We ran MS2 on Cs₃LaBr₆ (Fm3̄m, no. 225) (remark: doubtful: it includes the strain energy of another functional's geometry) and found that its formation energy per atom is -2.02 eV/atom.
When rock salt titanium mononitride (Fm3̄m, no. 225) (under uniaxial strain of +0.5% in the [110] direction) is calculated with DFT (PBEsol), the lowest ω_opt(Γ) (< 0 if imaginary) is 529.8 1/cm.
When wurtzite CdTe (P63mc) is calculated with DFT (r2SCAN), the mean atomic volume is 35.0 Å3/atom. As measured, CdTe (F-43m) has a volume of 34.01 Å³/atom (diffraction).
We ran DFT (PBE) on ordered HTa₀.₅Nb₀.₅O₃ (C2/c, no. 15) and found that its effective mass of electrons is 2.44 m_0.
We ran RPBE+D3 on defect chalcopyrite CdAl₂Te₄ (I4̄, no. 82) and found that its hole conductivity effective mass (directional harmonic mean) is 0.297 m_0.
When CsSnClIBr (P4/mmm, no. 123) (under uniaxial strain of -1.2% in the [100] direction) is calculated with PET-OMAD-S (machine-learned potential), the mean atomic volume is 38.7 Å3/atom.
When rock salt hafnium monocarbide (Fm3̄m, no. 225) (under uniaxial strain of +1% in the [001] direction) is calculated with AM05 (remark: doubtful: the differences between the cells may be largely numerical noise or rounding), the lowest ω_opt(Γ) (< 0 if imaginary) is 422.0 1/cm.
When Al₃As₂P (P3m1, no. 156) is calculated with DFT (PBEsol), the effective mass of electrons is 0.32 m_0.